{"formula": "hexagonal sodium bismuthide", "sg": "P6_3/mmc", "xc": "HSE06", "computed Eg (direct) [eV]": 0.237, "measured": "Na3Bi (P63/mmc): band gap = 0.36 eV (film, 1 layer, 5 K, scanning tunnelling spectroscopy)"}
{"formula": "rhombohedral Sn2CGe", "sg": "R3m", "case": "(11-20) surface, film 7.8 angstroms in thickness", "xc": "MACE-MPA-0 (machine-learned potential)", "E_surf [J/m²]": 0.6}
{"formula": "L12 AuCu3", "sg": "Pm-3m", "case": "neutral V_Au defect, supercell of 32 atoms, under gold-rich conditions", "xc": "PBEsol", "remark": "doubtful", "E_form [eV]": 1.6}
{"formula": "rhombohedral AlGaIn3As5", "sg": "R3m", "case": "(11-20) surface, film 8.4 angstroms in thickness", "xc": "PBEsol", "average nearest-neighbor distance ⟨dNN⟩ [angstrom]": 2.515, "vertical distance between the film's topmost and bottommost nuclei [angstrom]": 7.127, "minimum interatomic distance [angstrom]": 2.435}